Simulation summary

Task: estimate the r2SCAN result for Sr3Ni2Ga3 (space group Cmcm).
Answer: mean atomic volume 23.6 A^3/atom

Task: estimate the r2SCAN result for tetragonal NpPt2In7 (space group I4/mmm).
Answer: mean atomic volume 23.1 A^3/atom

Task: estimate the r2SCAN+rVV10 result for rhombohedral Pb3Te2Br2 (space group R-3m).
Answer: mean atomic volume 34.6 A^3/atom

Task: estimate the r2SCAN result for hexagonal Li5Ni9P7 (space group P-6).
Answer: mean atomic volume 11.9 A^3/atom

Task: estimate the r2SCAN+rVV10 result for hexagonal ZrNiAl (space group P-62m).
Answer: mean atomic volume 15.7 A^3/atom

Task: estimate the r2SCAN+U result for MgAs2O6 (space group P-31m).
Answer: mean atomic volume 10.0 A^3/atom

Q: What does r2SCAN+U+rVV10 give for triclinic Ba16MgMn7I48 (space group P-1)?
A: The mean atomic volume is 39.9 A^3/atom.

Q: What does r2SCAN+rVV10 give for ZnGeAsP (space group I212121)?
A: The mean atomic volume is 20.9 A^3/atom.

Q: What does r2SCAN+rVV10 give for tetragonal AgHg2InSe4 (space group I-42m)?
A: The mean atomic volume is 28.3 A^3/atom.

Q: What does r2SCAN give for tetragonal NeV54 (space group P4/mmm) (NM calculation)?
A: The mean atomic volume is 13.3 A^3/atom.

Q: What does r2SCAN give for trigonal Sr24Sb7(BO3)8P (space group P-3m1)?
A: The mean atomic volume is 20.9 A^3/atom.

Task: estimate the r2SCAN result for triclinic MoNCl3 (space group P-1).
Answer: mean atomic volume 26.3 A^3/atom
Experiment gives it a volume of 24.49 Å³/atom (diffraction).